According to r2SCANh, cubic Ra₂TiPoO₆ (Fm-3m) has a magnetization M of 0.00 μB/atom.

At the DFT-r2SCAN level, rhombohedral Ba₂Pd₃In (R-3m) shows a V/N of 23.7 Å³ per atom.

According to DFT-r2SCAN, MnV2S4 (C2/m) has a V/N of 17.4 Å³ per atom.

At the DFT-r2SCAN level, monoclinic Nb(BF₄)F₄ (P2/c) shows a V/N of 15.7 Å³ per atom.

According to DFT-r2SCAN, GdHg3In4 (I4/mmm) has a formation energy from the elements of -0.21 eV/atom.

At the DFT-r2SCAN level, cubic LiHfOs₂H₆ (Fm-3m) shows a V/N of 8.5 Å³ per atom.

At the r2SCAN+rVV10 level, RbAu4In4 (I4/m) shows a magnetization M of 0.00 μB/atom.

At the DFT-PBE level, cubic LaDyRh₂ (Fm-3m) (remark: 4f moments left out) shows a magnetization M of 0.00 μB/atom.

According to DFT-r2SCAN, tetragonal ThFe₂Si₂ (I4/mmm) has a formation energy from the elements of -0.54 eV/atom.

According to DFT-PBE, cubic NaBrO₃ (P2₁3) has a V/N of 15.9 Å³ per atom. In the lab, it shows a volume of 15.09 Å³/atom (diffraction).

According to DFT-r2SCAN, orthorhombic LaGaO₃ has a magnetization M of 0.00 μB/atom.

According to DFT-PBE, HfNi3B4 (P63/m) has a V/N of 9.4 Å³ per atom.

At the r2SCAN+U+rVV10 level, trigonal NiF₂ (P-3m1) (remark: the magnetic order is undecided) shows a magnetization M of 0.67 μB/atom.

According to DFT-HSE06, triclinic MoNCl₃ (P-1) has a calculated E_g (direct) of 2.75 eV.

At the r2SCAN+rVV10 level, LaNBr (C2/m) shows a magnetization M of 0.00 μB/atom.

According to DFT-r2SCAN, triclinic LiBrF₄ (P-1) has a bulk modulus B_0 of 9 GPa.

At the DFT-r2SCAN level, orthorhombic NaV₂Se₄ (Pnnm) shows a largest site-resolved magnetic moment of 1.39 Bohr magnetons, a μ_0M_s of 0.00 T and a FM stabilisation energy against the most favourable competing order of -65 meV per magnetic atom.

According to PBEsol+DMFT at 600 K, La2FeO2S2 (Ibam) (double counting: following, kelvin: 600) has a proportion of states on the magnetic ions at that gap's poorer edge of 63 %.

At the DFT-r2SCAN level, LiRuB (P-421m) shows a V/N of 12.6 Å³ per atom.

At the DFT-r2SCAN level, Y13Rh4Sb9Te4 (R3) shows a V/N of 27.7 Å³ per atom.

According to r2SCAN+U, tetragonal Na₂MnF₅ (P4/m) has a largest site-resolved magnetic moment of 3.29 Bohr magnetons, a μ_0M_s of 0.00 T and a FM stabilisation energy against the most favourable competing order of -56 meV per magnetic atom.

At the DFT-PBE level, Hf2WOs3 (P63/mmc) shows a V/N of 17.2 Å³ per atom.

According to r2SCAN+U, Rb3Co3F14 (P-1) has a V/N of 15.2 Å³ per atom.

At the DFT-r2SCAN level, orthorhombic VRhGe (Pnma) (spin polarization neglected) shows a V/N of 14.2 Å³ per atom.

At the r2SCAN+rVV10 level, orthorhombic Be(NH₂)Br (P222₁) shows a V/N of 12.4 Å³ per atom.

According to DFT-PBE, monoclinic GdMoO₄ (P2/c) has a V/N of 12.7 Å³ per atom.

At the r2SCAN+rVV10 level, Ti2O3F2 (Pbam) shows a formation energy from the elements of -3.43 eV/atom.

At the DFT-r2SCAN level, monoclinic CsC₈P (C2/m) shows a V/N of 18.1 Å³ per atom.

According to r2SCAN+U, tetragonal CaMn₄O₅ (I-4) has a V/N of 13.9 Å³ per atom.

According to the Bethe-Salpeter equation (on r2SCAN's bands), rhombohedral MgHfO₃ (R3c) has a S_1 exciton binding energy (BSE) of 1.038 eV, an energy separation from S_1 to the first bright excitonic state of 35 meV, a total oscillator strength f_tot of the first bright exciton of 0.52 per nm³, a first bright exciton's oscillator strength in its most strongly absorbed polarisation of 1.6 per nm³ and a singlet–triplet exchange splitting of the lowest exciton of 75.2 meV.

According to r2SCAN+rVV10, tetragonal RbAgCl₄ (I4/mcm) has a formation energy from the elements of -1.08 eV/atom.

According to DFT-PBE, rhombohedral SrZr(BO₃)₂ (R-3) has a formation energy from the elements of -2.93 eV/atom.